Mn2PtPd2Ni3 in Pmm2; DFT-PBEsol; calculated bandgap energy 0.00 eV
Be4La2YScO10 in P1, -3% strain applied along the [001] axis; DFT-HSE06; calculated bandgap energy 6.09 eV
Pb2TiRuO6 in Fm-3m; DFT-HSE06; calculated bandgap energy 0.00 eV
PbSbAsO6 in P312, -2.4% (0001) biaxial strain; DFT-PBE; calculated bandgap energy 2.29 eV
vacancy-ordered double perovskite cesium hexachlorotellurate(IV), under an applied pressure of 1 GPa; r2SCANh; calculated bandgap energy 3.28 eV [experiment: Cs2TeCl6 (Fm-3m) at ambient pressure: optical gap = 2.51 eV (powder, optical absorption edge)]
CdHgTe2 in P-4m2, at 4 GPa; DFT-HSE06; calculated bandgap energy 0.88 eV
Ni2Zn3Si in Fd-3m, under an applied pressure of 9 GPa; DFT-PBE; calculated bandgap energy 0.00 eV
TaNbAl6 in P-6m2; RPBE; calculated bandgap energy 0.00 eV